According to DFT-PBEsol, AlSc4N5 (I4/m) (remark: without LO-TO splitting) has a highest-frequency Γ mode without LO–TO splitting of 593 cm^-1.
According to PET-OMat-S+D3(BJ) (machine-learned potential), Al<sub>2</sub>As<sub>6</sub>In<sub>5</sub>P (Imm2) (remark: without LO-TO splitting) has a highest-frequency Γ mode without LO–TO splitting of 357 cm^-1.
According to MEAM (force field), hcp cobalt metal (P6<sub>3</sub>/mmc) (-3% biaxial strain in the (0001) plane) (remark: without LO-TO splitting) has a highest-frequency Γ mode without LO–TO splitting of 268 cm^-1.
According to DFT (LDA), wurtzite InAs (P63mc) (remark: without LO-TO splitting) has a highest-frequency Γ mode without LO–TO splitting of 216 cm^-1. Experimentally, InAs (P63mc) has a highest zone-centre phonon of 217.2 cm⁻¹ (nanostructure, 78 K, Raman scattering).